First-principles data

Experimentally, TiO2 (P42/mnm) has a volume of 10.39 Å³/atom (diffraction).
Task: estimate the MACE-MPA-0+D3(BJ) (machine-learned potential) result for TiO2 (P6_422, #181).
Answer: mean atomic volume 20.0 A^3/atom

Q: What does DFT (PBE) give for FeMg2TaO6 (Fm-3m)?
A: The electronic density of states near the Fermi level (within about 0.2 eV) is 0.340 states/eV per atom, the spin polarization near the Fermi level is -97.43 % and the largest local spin magnetic moment μ_spin is 0.901 Bohr magnetons.

Q: What does EAM (force field) give for W3Ag (P2/m) (-3% uniaxial strain along [010], other dimensions held)?
A: The energy relative to the unstrained structure is 19.86 meV per atom and the uniaxial stress (+ tensile, − compressive) is -12.88 GPa.

Q: What does PBE+D3(BJ) give for VPtSe2Te2 (P2/m) (on the lattice of TaPtSe2Te2)?
A: The average nearest-neighbor distance is 2.599 Å and the avg. NN distance at the V site (6 neighbors) is 2.608 Å.

Q: What does DFT (PBEsol) give for Pb2SnTiO6 (Pmm2, #25) ([100]–[001] shear strain: +6.75%)?
A: The theoretical E_g is 1.88 eV.

Task: estimate the DFT (PBEsol) result for ZrTaTi2Si4 (Cmmm, #65) (+1% uniaxial strain parallel to [100]).
Answer: maximum first-shell bond length around titanium 2.909 Å and mean transverse normal strain -0.319 %

Task: estimate the DFT (PBE) result for SrZrO2S (P4/mmm, #123).
Answer: theoretical smallest direct gap 2.504 eV

Q: What does MACE-MPA-0 (machine-learned potential) give for W2NbGeSi5 (Cm)?
A: The mean atomic volume is 14.1 A^3/atom.

Q: What does optB86b-vdW give for Ge3Si (R3m, #160)?
A: The mean atomic volume is 22.4 A^3/atom.

Task: estimate the DFT (PBE) result for rhombohedral Sb (R-3m) (+2% uniaxial strain along [11-20]) (remark: doubtful: the average over energy may be far from the value at the Fermi level itself, and can even change the other way).
Answer: electronic density of states near the Fermi level (within about 0.2 eV) 0.064 states/eV per atom

Q: What does MACE-MPA-0 (machine-learned potential) give for Rb2NiTe2 (Immm, #71) (-1% uniaxial strain parallel to [010])?
A: The lowest Γ-point phonon frequency excluding acoustic modes (imaginary reported as negative) is 44.76 cm^-1.

Q: What does MEAM (force field) give for MnFe2Ni9 (P-3m1, #164) (+1.5% uniaxial strain parallel to [1-100])?
A: The energy relative to the unstrained structure is 1.705 meV per atom and the uniaxial stress (+ tensile, − compressive) is 3.212 GPa.

Task: estimate the GFN1-xTB (tight binding) result for ZrNb7 (P2/m) (remark: doubtful: it relaxed to a cell whose proportions differ from the given one's by over 8%).
Answer: bulk modulus K 73 GPa

Task: estimate the PBE+D3(BJ) result for SnCuO2 (P4mm, #99).
Answer: E_form -0.82 eV per atom

Task: estimate the revTPSS result for In5Cl9 (R-3c, #167) (at 6 GPa) (remark: doubtful).
Answer: directionally averaged hole effective mass (harmonic mean) 1.757 mₑ

Task: estimate the revPBE+D3 result for KCd13 (Fm-3c, #226).
Answer: theoretical E_g 0.00 eV

Task: estimate the optB88-vdW result for diamond-cubic Ge (Fd-3m).
Answer: theoretical E_g 0.00 eV

Q: What does DFT (r2SCAN) give for ScGaAl2O6 (R3, #146)?
A: The electron band mass is 0.54 mₑ.

Q: What does DFT (LDA) give for FeGa2Te4 (P-42m, #111) (under biaxial strain of +2% in the (001) plane, other dimensions fixed)?
A: The net magnetization is 0.00 Bohr magnetons per atom.

Task: estimate the DFT (PBE) result for CsCl-type MnZn (remark: not the ground state).
Answer: electronic density of states near the Fermi level (within about 0.2 eV) 0.546 states/eV per atom, Fermi-surface average of v_F 2.915 10⁵ m/s, spin polarization near the Fermi level -7.64 %, elastic stiffness c11 95.57 GPa, elastic stiffness c12 106.7 GPa and elastic stiffness c44 106.6 GPa

Q: What does DFT (PBEsol) give for Li3Hg (Fm-3m, #225)?
A: The electronic density of states near the Fermi level (within about 0.2 eV) is 0.407 states/eV per atom, the Fermi-surface average of v_F is 8.018 10⁵ m/s, the G_VRH is 10.50 GPa, the VRH Young's modulus is 28.03 GPa, the elastic stiffness c11 is 31.73 GPa and the elastic stiffness c12 is 26.66 GPa.

Task: estimate the DFT (r2SCAN) result for Ti6CN5 (C2/m, #12) (biaxially strained by -1% in the (100) plane).
Answer: cell length a 5.235 Å, lattice parameter b 8.936 Å, c 5.161 Å, D_calc 5.380 g cm⁻³, average nearest-neighbor distance 2.095 Å and min. N–1NN distance 2.102 Å

Task: estimate the SCAN result for ZnHgI4 (P-4m2, #115) (biaxially strained by -1.2% in the (001) plane).
Answer: theoretical E_g 1.82 eV

Task: estimate the DFT (PBE) result for CdZn3Se4 (P3m1, #156) (with the lattice vectors of CdZn3S4).
Answer: average nearest-neighbor distance 2.388 Å and avg. NN distance at the Se site (4 neighbors) 2.415 Å

Task: estimate the PET-OMAD-S (machine-learned potential) result for Ag2InGaS4 (I-4, #82) ([001]–[100] shear strain: +3.6%).
Answer: energy relative to the unstrained structure 2.100 meV per atom and σ_shear 0.855 GPa

Q: What does DFT (PBE) give for KNaCl2 (R-3m, #166)?
A: The E_form is -1.90 eV per atom.

As measured, unstrained MgS (rock salt, Fm-3m) has a static permittivity of 11.
Q: What does DFT (PBEsol) give for B1 MgS (biaxially strained by -2% in the (001) plane)?
A: The static dielectric constant ε_0 is 14.1.

Q: What does SevenNet-l3i5 (machine-learned potential) give for YScAlN3 (P3m1, #156)?
A: The G_VRH is 92.46 GPa, the VRH Young's modulus is 236.8 GPa, the elastic stiffness c11 is 301.5 GPa, the elastic stiffness c12 is 131.6 GPa, the elastic stiffness c13 is 94.86 GPa and the elastic stiffness c33 is 376.6 GPa.

Task: estimate the DFT (PBEsol) result for Sc4Os2InAl (Pmmm).
Answer: theoretical E_g 0.00 eV

Q: What does DFT (PBEsol) give for AlGaSb2 (P3m1, #156) (remark: without LO-TO splitting)?
A: The top zone-centre optical mode is 316 cm^-1.

Task: estimate the SevenNet-l3i5+D3(BJ) (machine-learned potential) result for Si11GeN16 (P1, #1) (+2% uniaxial strain parallel to [001]).
Answer: mean atomic volume 10.7 A^3/atom

Task: estimate the PET-MAD-S 1.6 (machine-learned potential) result for Ta2Ti2CN3 (Pmm2, #25).
Answer: mean atomic volume 10.2 A^3/atom